First-principles data

compound & space group & system & method & remark & cell volume per atom [A^3/atom] & measured \\
\hline
Se$_2$Sn & R3m, no. 160 & - & vdW-DF2 & doubtful: it relaxed to a cell whose proportions differ from the given one's by over 8% & 30.0 & Se2Sn (P-3m1): volume 25.74 Å³/atom (diffraction) \\
CdGe$_2$Sb$_4$Zn & I$\bar{4}$, no. 82 & - & HSE06 & - & 30.1 & - \\
C40 CrSi2 & P6222 & -1% biaxial strain in the (0001) plane & BLYP & - & 12.3 & unstrained CrSi2 (P6422): volume 12.02 Å³/atom (diffraction) \\
InPd$_6$Ti & P4/mmm, no. 123 & - & PBEsol & - & 15.0 & - \\